Computed values

CaGa₄O₇ (C2/c, No. 15), temperature: 300 / PBEsol / phonon thermal conductivity κph in the best heat-conducting direction at 300 K (Boltzmann transport, PBEsol functional): 7.54 W/(m·K) / κl,avg (300 K, isotopically pure, BTE, PBEsol): 5.66 W/(m·K) / relative contribution of four-phonon processes to the scattering of heat-carrying modes at 300 K, from the Boltzmann transport equation with the PBEsol functional: 11.5 % / Λ50 (PBEsol phonon BTE, 300 K): 26.7 nm / a-axis lattice thermal conductivity at 300 K (BTE, PBEsol): 4.83 W/(m·K) / b-axis lattice thermal conductivity κ_lat at 300 K (PBEsol, phonon BTE): 4.58 W/(m·K)
CaHgCd2Se4 (I-42m), temperature: 300 / PBEsol / phonon thermal conductivity κph in the best heat-conducting direction at 300 K (Boltzmann transport, PBEsol functional): 0.83 W/(m·K) / κl,avg (300 K, isotopically pure, BTE, PBEsol): 0.81 W/(m·K) / relative contribution of four-phonon processes to the scattering of heat-carrying modes at 300 K, from the Boltzmann transport equation with the PBEsol functional: 32.4 % / Λ50 (PBEsol phonon BTE, 300 K): 13.8 nm / a-axis lattice thermal conductivity at 300 K (BTE, PBEsol): 0.83 W/(m·K) / b-axis lattice thermal conductivity κ_lat at 300 K (PBEsol, phonon BTE): 0.83 W/(m·K)
Cu₂HgSnTeS₃ (Cm, No. 8), temperature: 300 / PBEsol (remark: without scattering by electrons) / phonon thermal conductivity κph in the best heat-conducting direction at 300 K (Boltzmann transport, PBEsol functional): 2.28 W/(m·K) / κl,avg (300 K, isotopically pure, BTE, PBEsol): 2.07 W/(m·K) / a-axis lattice thermal conductivity at 300 K (BTE, PBEsol): 2.27 W/(m·K) / b-axis lattice thermal conductivity κ_lat at 300 K (PBEsol, phonon BTE): 2.24 W/(m·K) / c-axis lattice thermal conductivity at 300 K (BTE, PBEsol): 1.84 W/(m·K)
MoO(PO₄) (Cc, No. 9), temperature: 300 / PBEsol (remark: without scattering by spins) / phonon thermal conductivity κph in the best heat-conducting direction at 300 K (Boltzmann transport, PBEsol functional): 6.06 W/(m·K) / κl,avg (300 K, isotopically pure, BTE, PBEsol): 4.18 W/(m·K) / a-axis lattice thermal conductivity at 300 K (BTE, PBEsol): 5.98 W/(m·K) / b-axis lattice thermal conductivity κ_lat at 300 K (PBEsol, phonon BTE): 2.44 W/(m·K) / c-axis lattice thermal conductivity at 300 K (BTE, PBEsol): 4.83 W/(m·K)
MgZrO₃ (R3̄, No. 148), temperature: 300 / PBEsol / phonon thermal conductivity κph in the best heat-conducting direction at 300 K (Boltzmann transport, PBEsol functional): 8.66 W/(m·K) / κl,avg (300 K, isotopically pure, BTE, PBEsol): 8.52 W/(m·K) / relative contribution of four-phonon processes to the scattering of heat-carrying modes at 300 K, from the Boltzmann transport equation with the PBEsol functional: 4.9 % / Λ50 (PBEsol phonon BTE, 300 K): 58.6 nm / a-axis lattice thermal conductivity at 300 K (BTE, PBEsol): 8.27 W/(m·K) / b-axis lattice thermal conductivity κ_lat at 300 K (PBEsol, phonon BTE): 8.27 W/(m·K)
hexagonal antiperovskite Ba₃BiN, temperature: 300 / PBEsol / phonon thermal conductivity κph in the best heat-conducting direction at 300 K (Boltzmann transport, PBEsol functional): 2.34 W/(m·K) / κl,avg (300 K, isotopically pure, BTE, PBEsol): 1.28 W/(m·K) / relative contribution of four-phonon processes to the scattering of heat-carrying modes at 300 K, from the Boltzmann transport equation with the PBEsol functional: 15.2 % / Λ50 (PBEsol phonon BTE, 300 K): 8.2 nm / a-axis lattice thermal conductivity at 300 K (BTE, PBEsol): 0.74 W/(m·K) / b-axis lattice thermal conductivity κ_lat at 300 K (PBEsol, phonon BTE): 0.74 W/(m·K)
SnGe₄Te₄Se (R3m, No. 160), temperature: 300 / PBEsol / phonon thermal conductivity κph in the best heat-conducting direction at 300 K (Boltzmann transport, PBEsol functional): 2.47 W/(m·K) / κl,avg (300 K, isotopically pure, BTE, PBEsol): 2.33 W/(m·K) / relative contribution of four-phonon processes to the scattering of heat-carrying modes at 300 K, from the Boltzmann transport equation with the PBEsol functional: 17.0 % / Λ50 (PBEsol phonon BTE, 300 K): 8.7 nm / a-axis lattice thermal conductivity at 300 K (BTE, PBEsol): 2.47 W/(m·K) / b-axis lattice thermal conductivity κ_lat at 300 K (PBEsol, phonon BTE): 2.47 W/(m·K)
ZnInPSe (R3m, No. 160), temperature: 300 / PBEsol / phonon thermal conductivity κph in the best heat-conducting direction at 300 K (Boltzmann transport, PBEsol functional): 15.20 W/(m·K) / κl,avg (300 K, isotopically pure, BTE, PBEsol): 15.18 W/(m·K) / relative contribution of four-phonon processes to the scattering of heat-carrying modes at 300 K, from the Boltzmann transport equation with the PBEsol functional: 19.7 % / Λ50 (PBEsol phonon BTE, 300 K): 102.3 nm / a-axis lattice thermal conductivity at 300 K (BTE, PBEsol): 15.20 W/(m·K) / b-axis lattice thermal conductivity κ_lat at 300 K (PBEsol, phonon BTE): 15.20 W/(m·K)
CuHg₂AlS₄ (I4̄, No. 82), temperature: 300 / PBEsol / phonon thermal conductivity κph in the best heat-conducting direction at 300 K (Boltzmann transport, PBEsol functional): 1.30 W/(m·K) / κl,avg (300 K, isotopically pure, BTE, PBEsol): 1.26 W/(m·K) / relative contribution of four-phonon processes to the scattering of heat-carrying modes at 300 K, from the Boltzmann transport equation with the PBEsol functional: 34.4 % / Λ50 (PBEsol phonon BTE, 300 K): 65.6 nm / a-axis lattice thermal conductivity at 300 K (BTE, PBEsol): 1.30 W/(m·K) / b-axis lattice thermal conductivity κ_lat at 300 K (PBEsol, phonon BTE): 1.30 W/(m·K)
Cd₂AsI (Pna2₁, No. 33), temperature: 300 / PBEsol / phonon thermal conductivity κph in the best heat-conducting direction at 300 K (Boltzmann transport, PBEsol functional): 0.53 W/(m·K) / κl,avg (300 K, isotopically pure, BTE, PBEsol): 0.50 W/(m·K) / relative contribution of four-phonon processes to the scattering of heat-carrying modes at 300 K, from the Boltzmann transport equation with the PBEsol functional: 32.4 % / Λ50 (PBEsol phonon BTE, 300 K): 15.8 nm / a-axis lattice thermal conductivity at 300 K (BTE, PBEsol): 0.43 W/(m·K) / b-axis lattice thermal conductivity κ_lat at 300 K (PBEsol, phonon BTE): 0.53 W/(m·K)
Ti₃SiO₈ (P4̄3m, No. 215), temperature: 300, grain: 20 / PBEsol / phonon thermal conductivity κph in the best heat-conducting direction at 300 K (Boltzmann transport, PBEsol functional): 3.82 W/(m·K) / κl,avg (300 K, isotopically pure, BTE, PBEsol): 3.82 W/(m·K) / relative contribution of four-phonon processes to the scattering of heat-carrying modes at 300 K, from the Boltzmann transport equation with the PBEsol functional: 9.5 % / Λ50 (PBEsol phonon BTE, 300 K): 3.1 nm / a-axis lattice thermal conductivity at 300 K (BTE, PBEsol): 3.82 W/(m·K) / b-axis lattice thermal conductivity κ_lat at 300 K (PBEsol, phonon BTE): 3.82 W/(m·K)
AgIn3P2Te2 (P-4m2), temperature: 300 / PBEsol (remark: without scattering by electrons) / phonon thermal conductivity κph in the best heat-conducting direction at 300 K (Boltzmann transport, PBEsol functional): 3.36 W/(m·K) / κl,avg (300 K, isotopically pure, BTE, PBEsol): 2.80 W/(m·K) / a-axis lattice thermal conductivity at 300 K (BTE, PBEsol): 3.36 W/(m·K) / b-axis lattice thermal conductivity κ_lat at 300 K (PBEsol, phonon BTE): 3.36 W/(m·K) / c-axis lattice thermal conductivity at 300 K (BTE, PBEsol): 1.63 W/(m·K)
Ca₄Ti₃SnSi₄O₂₀ (P1̄, No. 2), temperature: 300 / PBEsol / phonon thermal conductivity κph in the best heat-conducting direction at 300 K (Boltzmann transport, PBEsol functional): 2.30 W/(m·K) / κl,avg (300 K, isotopically pure, BTE, PBEsol): 2.14 W/(m·K) / relative contribution of four-phonon processes to the scattering of heat-carrying modes at 300 K, from the Boltzmann transport equation with the PBEsol functional: 12.0 % / Λ50 (PBEsol phonon BTE, 300 K): 3.7 nm / a-axis lattice thermal conductivity at 300 K (BTE, PBEsol): 2.18 W/(m·K) / b-axis lattice thermal conductivity κ_lat at 300 K (PBEsol, phonon BTE): 2.19 W/(m·K)
Mg₂SeS (P4̄m2, No. 115), temperature: 300 / PBEsol / phonon thermal conductivity κph in the best heat-conducting direction at 300 K (Boltzmann transport, PBEsol functional): 16.06 W/(m·K) / κl,avg (300 K, isotopically pure, BTE, PBEsol): 15.81 W/(m·K) / relative contribution of four-phonon processes to the scattering of heat-carrying modes at 300 K, from the Boltzmann transport equation with the PBEsol functional: 13.2 % / Λ50 (PBEsol phonon BTE, 300 K): 81.7 nm / a-axis lattice thermal conductivity at 300 K (BTE, PBEsol): 16.06 W/(m·K) / b-axis lattice thermal conductivity κ_lat at 300 K (PBEsol, phonon BTE): 16.06 W/(m·K)
rock-salt GaN (Fm-3m), temperature: 300, grain: 50 / PBEsol / phonon thermal conductivity κph in the best heat-conducting direction at 300 K (Boltzmann transport, PBEsol functional): 8.86 W/(m·K) / κl,avg (300 K, isotopically pure, BTE, PBEsol): 8.91 W/(m·K) / relative contribution of four-phonon processes to the scattering of heat-carrying modes at 300 K, from the Boltzmann transport equation with the PBEsol functional: 8.9 % / Λ50 (PBEsol phonon BTE, 300 K): 9.4 nm / a-axis lattice thermal conductivity at 300 K (BTE, PBEsol): 8.86 W/(m·K) / b-axis lattice thermal conductivity κ_lat at 300 K (PBEsol, phonon BTE): 8.86 W/(m·K) [expt.: GaN (P63mc): thermal conductivity 200 W/(m K) (single crystal, 1e+18 carriers per cm³, in the basal plane, 298 K, n-type, laser flash)]
chalcopyrite MgSiAs₂, temperature: 300, grain: 20 / PBEsol / phonon thermal conductivity κph in the best heat-conducting direction at 300 K (Boltzmann transport, PBEsol functional): 11.81 W/(m·K) / κl,avg (300 K, isotopically pure, BTE, PBEsol): 11.62 W/(m·K) / relative contribution of four-phonon processes to the scattering of heat-carrying modes at 300 K, from the Boltzmann transport equation with the PBEsol functional: 12.0 % / Λ50 (PBEsol phonon BTE, 300 K): 135.4 nm / a-axis lattice thermal conductivity at 300 K (BTE, PBEsol): 11.81 W/(m·K) / b-axis lattice thermal conductivity κ_lat at 300 K (PBEsol, phonon BTE): 11.81 W/(m·K)
9R-BaGeO₃, temperature: 300 / PBEsol / phonon thermal conductivity κph in the best heat-conducting direction at 300 K (Boltzmann transport, PBEsol functional): 3.58 W/(m·K) / κl,avg (300 K, isotopically pure, BTE, PBEsol): 3.50 W/(m·K) / relative contribution of four-phonon processes to the scattering of heat-carrying modes at 300 K, from the Boltzmann transport equation with the PBEsol functional: 11.8 % / Λ50 (PBEsol phonon BTE, 300 K): 17.1 nm / a-axis lattice thermal conductivity at 300 K (BTE, PBEsol): 3.58 W/(m·K) / b-axis lattice thermal conductivity κ_lat at 300 K (PBEsol, phonon BTE): 3.58 W/(m·K)
Hg₂GeSiP₄ (I4̄, No. 82), temperature: 300 / PBEsol / phonon thermal conductivity κph in the best heat-conducting direction at 300 K (Boltzmann transport, PBEsol functional): 3.27 W/(m·K) / κl,avg (300 K, isotopically pure, BTE, PBEsol): 3.12 W/(m·K) / relative contribution of four-phonon processes to the scattering of heat-carrying modes at 300 K, from the Boltzmann transport equation with the PBEsol functional: 25.7 % / Λ50 (PBEsol phonon BTE, 300 K): 108.7 nm / a-axis lattice thermal conductivity at 300 K (BTE, PBEsol): 3.27 W/(m·K) / b-axis lattice thermal conductivity κ_lat at 300 K (PBEsol, phonon BTE): 3.27 W/(m·K)
HgAlSbTe (R3m), temperature: 300 / PBEsol / phonon thermal conductivity κph in the best heat-conducting direction at 300 K (Boltzmann transport, PBEsol functional): 2.79 W/(m·K) / κl,avg (300 K, isotopically pure, BTE, PBEsol): 2.41 W/(m·K) / relative contribution of four-phonon processes to the scattering of heat-carrying modes at 300 K, from the Boltzmann transport equation with the PBEsol functional: 28.4 % / Λ50 (PBEsol phonon BTE, 300 K): 16.9 nm / a-axis lattice thermal conductivity at 300 K (BTE, PBEsol): 2.79 W/(m·K) / b-axis lattice thermal conductivity κ_lat at 300 K (PBEsol, phonon BTE): 2.79 W/(m·K)
MgZnS₂ (Pna2₁, No. 33), temperature: 300 / PBEsol / phonon thermal conductivity κph in the best heat-conducting direction at 300 K (Boltzmann transport, PBEsol functional): 12.09 W/(m·K) / κl,avg (300 K, isotopically pure, BTE, PBEsol): 11.76 W/(m·K) / relative contribution of four-phonon processes to the scattering of heat-carrying modes at 300 K, from the Boltzmann transport equation with the PBEsol functional: 10.6 % / Λ50 (PBEsol phonon BTE, 300 K): 165.3 nm / a-axis lattice thermal conductivity at 300 K (BTE, PBEsol): 10.99 W/(m·K) / b-axis lattice thermal conductivity κ_lat at 300 K (PBEsol, phonon BTE): 11.24 W/(m·K)
InAlO₃ (P6₃/mmc, No. 194), temperature: 300, grain: 20 / PBEsol / phonon thermal conductivity κph in the best heat-conducting direction at 300 K (Boltzmann transport, PBEsol functional): 28.41 W/(m·K) / κl,avg (300 K, isotopically pure, BTE, PBEsol): 27.29 W/(m·K) / relative contribution of four-phonon processes to the scattering of heat-carrying modes at 300 K, from the Boltzmann transport equation with the PBEsol functional: 3.1 % / Λ50 (PBEsol phonon BTE, 300 K): 103.0 nm / a-axis lattice thermal conductivity at 300 K (BTE, PBEsol): 28.41 W/(m·K) / b-axis lattice thermal conductivity κ_lat at 300 K (PBEsol, phonon BTE): 28.41 W/(m·K)
Ag2CdSnTe3Se (Cm), temperature: 300 / PBEsol (remark: without scattering by electrons) / phonon thermal conductivity κph in the best heat-conducting direction at 300 K (Boltzmann transport, PBEsol functional): 1.34 W/(m·K) / κl,avg (300 K, isotopically pure, BTE, PBEsol): 1.31 W/(m·K) / a-axis lattice thermal conductivity at 300 K (BTE, PBEsol): 1.34 W/(m·K) / b-axis lattice thermal conductivity κ_lat at 300 K (PBEsol, phonon BTE): 1.34 W/(m·K) / c-axis lattice thermal conductivity at 300 K (BTE, PBEsol): 1.27 W/(m·K)
CdSiSb₂ (I4̄2d, No. 122), temperature: 300 / PBEsol / phonon thermal conductivity κph in the best heat-conducting direction at 300 K (Boltzmann transport, PBEsol functional): 5.35 W/(m·K) / κl,avg (300 K, isotopically pure, BTE, PBEsol): 5.29 W/(m·K) / relative contribution of four-phonon processes to the scattering of heat-carrying modes at 300 K, from the Boltzmann transport equation with the PBEsol functional: 21.3 % / Λ50 (PBEsol phonon BTE, 300 K): 177.9 nm / a-axis lattice thermal conductivity at 300 K (BTE, PBEsol): 5.35 W/(m·K) / b-axis lattice thermal conductivity κ_lat at 300 K (PBEsol, phonon BTE): 5.35 W/(m·K)
BiSc(PO4)2 (I-4m2), temperature: 300, grain: 20 / PBEsol / phonon thermal conductivity κph in the best heat-conducting direction at 300 K (Boltzmann transport, PBEsol functional): 3.97 W/(m·K) / κl,avg (300 K, isotopically pure, BTE, PBEsol): 3.13 W/(m·K) / relative contribution of four-phonon processes to the scattering of heat-carrying modes at 300 K, from the Boltzmann transport equation with the PBEsol functional: 11.1 % / Λ50 (PBEsol phonon BTE, 300 K): 10.5 nm / a-axis lattice thermal conductivity at 300 K (BTE, PBEsol): 2.70 W/(m·K) / b-axis lattice thermal conductivity κ_lat at 300 K (PBEsol, phonon BTE): 2.70 W/(m·K)
scheelite-type LuAsO₄, temperature: 300, grain: 20 / PBEsol / phonon thermal conductivity κph in the best heat-conducting direction at 300 K (Boltzmann transport, PBEsol functional): 9.57 W/(m·K) / κl,avg (300 K, isotopically pure, BTE, PBEsol): 8.53 W/(m·K) / relative contribution of four-phonon processes to the scattering of heat-carrying modes at 300 K, from the Boltzmann transport equation with the PBEsol functional: 2.8 % / Λ50 (PBEsol phonon BTE, 300 K): 43.4 nm / a-axis lattice thermal conductivity at 300 K (BTE, PBEsol): 9.57 W/(m·K) / b-axis lattice thermal conductivity κ_lat at 300 K (PBEsol, phonon BTE): 9.57 W/(m·K)
BaGa₂GeSe₆ (P1, No. 1), temperature: 300 / PBEsol / phonon thermal conductivity κph in the best heat-conducting direction at 300 K (Boltzmann transport, PBEsol functional): 0.71 W/(m·K) / κl,avg (300 K, isotopically pure, BTE, PBEsol): 0.62 W/(m·K) / relative contribution of four-phonon processes to the scattering of heat-carrying modes at 300 K, from the Boltzmann transport equation with the PBEsol functional: 13.6 % / Λ50 (PBEsol phonon BTE, 300 K): 10.7 nm / a-axis lattice thermal conductivity at 300 K (BTE, PBEsol): 0.61 W/(m·K) / b-axis lattice thermal conductivity κ_lat at 300 K (PBEsol, phonon BTE): 0.61 W/(m·K) [expt.: BaGa2GeSe6 (R3): thermal conductivity 0.63 W/(m K) (in the basal plane, 298 K)]
MgHg₂Se₃ (Imm2, No. 44), temperature: 300 / PBEsol (remark: without scattering by electrons) / phonon thermal conductivity κph in the best heat-conducting direction at 300 K (Boltzmann transport, PBEsol functional): 1.24 W/(m·K) / κl,avg (300 K, isotopically pure, BTE, PBEsol): 0.99 W/(m·K) / a-axis lattice thermal conductivity at 300 K (BTE, PBEsol): 1.24 W/(m·K) / b-axis lattice thermal conductivity κ_lat at 300 K (PBEsol, phonon BTE): 0.78 W/(m·K) / c-axis lattice thermal conductivity at 300 K (BTE, PBEsol): 0.93 W/(m·K)
CdBeSe₂ (I4̄2d, No. 122), temperature: 300 / PBEsol / phonon thermal conductivity κph in the best heat-conducting direction at 300 K (Boltzmann transport, PBEsol functional): 8.07 W/(m·K) / κl,avg (300 K, isotopically pure, BTE, PBEsol): 7.79 W/(m·K) / relative contribution of four-phonon processes to the scattering of heat-carrying modes at 300 K, from the Boltzmann transport equation with the PBEsol functional: 13.1 % / Λ50 (PBEsol phonon BTE, 300 K): 185.4 nm / a-axis lattice thermal conductivity at 300 K (BTE, PBEsol): 8.07 W/(m·K) / b-axis lattice thermal conductivity κ_lat at 300 K (PBEsol, phonon BTE): 8.07 W/(m·K)
CuAlTe₂ (I4̄2d, No. 122), temperature: 300 / PBEsol / phonon thermal conductivity κph in the best heat-conducting direction at 300 K (Boltzmann transport, PBEsol functional): 11.83 W/(m·K) / κl,avg (300 K, isotopically pure, BTE, PBEsol): 12.04 W/(m·K) / relative contribution of four-phonon processes to the scattering of heat-carrying modes at 300 K, from the Boltzmann transport equation with the PBEsol functional: 18.4 % / Λ50 (PBEsol phonon BTE, 300 K): 265.0 nm / a-axis lattice thermal conductivity at 300 K (BTE, PBEsol): 11.83 W/(m·K) / b-axis lattice thermal conductivity κ_lat at 300 K (PBEsol, phonon BTE): 11.83 W/(m·K) [expt.: thermal conductivity 0.032 W/(cm K), or 3.2 W/(m K) (chalcopyrite)]
Hg₃BeS₄ (I4̄2m, No. 121), temperature: 300 / PBEsol / phonon thermal conductivity κph in the best heat-conducting direction at 300 K (Boltzmann transport, PBEsol functional): 1.06 W/(m·K) / κl,avg (300 K, isotopically pure, BTE, PBEsol): 0.99 W/(m·K) / relative contribution of four-phonon processes to the scattering of heat-carrying modes at 300 K, from the Boltzmann transport equation with the PBEsol functional: 34.0 % / Λ50 (PBEsol phonon BTE, 300 K): 42.1 nm / a-axis lattice thermal conductivity at 300 K (BTE, PBEsol): 1.06 W/(m·K) / b-axis lattice thermal conductivity κ_lat at 300 K (PBEsol, phonon BTE): 1.06 W/(m·K)
Ba₂CrNbO₆ (P6₃/mmc, No. 194), temperature: 300 / PBEsol (remark: without scattering by spins) / phonon thermal conductivity κph in the best heat-conducting direction at 300 K (Boltzmann transport, PBEsol functional): 5.27 W/(m·K) / κl,avg (300 K, isotopically pure, BTE, PBEsol): 5.15 W/(m·K) / a-axis lattice thermal conductivity at 300 K (BTE, PBEsol): 5.27 W/(m·K) / b-axis lattice thermal conductivity κ_lat at 300 K (PBEsol, phonon BTE): 5.27 W/(m·K) / c-axis lattice thermal conductivity at 300 K (BTE, PBEsol): 4.75 W/(m·K)
Ba₂B₄Se₁₃ (P2₁/c, No. 14), temperature: 300 / PBEsol / phonon thermal conductivity κph in the best heat-conducting direction at 300 K (Boltzmann transport, PBEsol functional): 0.74 W/(m·K) / κl,avg (300 K, isotopically pure, BTE, PBEsol): 0.54 W/(m·K) / relative contribution of four-phonon processes to the scattering of heat-carrying modes at 300 K, from the Boltzmann transport equation with the PBEsol functional: 7.4 % / Λ50 (PBEsol phonon BTE, 300 K): 15.6 nm